Co2CrBr6 in Pnnm
functional: r2SCAN+U
computed smallest direct gap: 1.24 eV

BaH(BH4) in Pmmn
functional: DFT-r2SCAN
density: 3.28 g cm⁻³
signed distance to the hull of all other phases (positive above): -19 meV atom⁻¹
E$_{coh}$: 3.36 eV per atom

CoMnF$_{4}$ in C2/m, No. 12
functional: r2SCAN+U
largest local moment: 4.23 Bohr magnetons
magnetization: 0.80 T
energy gain of the FM state over the most stable alternative spin configuration: -15 meV per magnetic atom

LuBi(BO3)2 in P-1
functional: DFT-r2SCAN
density: 6.91 g cm⁻³
E$_{coh}$: 6.22 eV per atom

MgCr$_{3}$HfN$_{5}$ in P2$_{1}$/m, No. 11
functional: DFT-r2SCAN
computed E$_{g}$: 1.02 eV

Cs$_{2}$PdBr$_{4}$ in I4/mmm, No. 139
functional: DFT-HSE06
computed smallest direct gap: 2.90 eV

ZrAuAl in P63/mmc
functional: DFT-r2SCAN
density: 9.44 g cm⁻³
signed distance to the hull of all other phases (positive above): 13 meV atom⁻¹
E$_{coh}$: 4.91 eV per atom
electronic density of states at the Fermi level N(E$_{F}$): 0.56 per eV per atom

RbFeSe$_{2}$ in I$\bar{4}$m2, No. 119
functional: DFT-HSE06
computed smallest direct gap: 1.88 eV

NaTiNSe in Pmmn, No. 59
functional: DFT-r2SCAN
net spin moment: 0.00 μB/atom

Zr$_{4}$CuP$_{5}$ in P$\bar{3}$m1, No. 164
functional: DFT-r2SCAN
modulus of rigidity: 57 GPa
E-modulus: 149 GPa

Nb$_{3}$Co$_{2}$Ni$_{4}$Ga$_{3}$ in P$\bar{3}$m1, No. 164
functional: DFT-PBE
modulus of rigidity: 36 GPa
E-modulus: 102 GPa

MoPt$_{2}$ in Immm, No. 71
functional: DFT-r2SCAN
cell volume per atom: 15.1 Å³/atom
experiment: volume 15.06 Å³/atom (diffraction)